First-principles data

WGe<sub>2</sub> (I4/mmm, No. 139), uniaxial [100] strain of +1.5%, laterally clamped; r²SCAN; lowest optical phonon at the zone centre (negative if imaginary) 159.8 cm⁻¹
Ag<sub>2</sub>ScNaCl<sub>6</sub> (R3, No. 146), under biaxial strain of +0.75% in the (0001) plane; GGA-PBEsol; volume 23.3 Å³ per atom
KYSeTe (R3m); HSE; theoretical smallest direct gap 3.098 eV
δ′-NbN (P6<sub>3</sub>/mmc, No. 194), +0.75% [1-100] uniaxial strain; GGA-PBEsol; volume 10.5 Å³ per atom; vs measured: unstrained NbN (P63/mmc): volume = 10.55 Å³/atom (diffraction)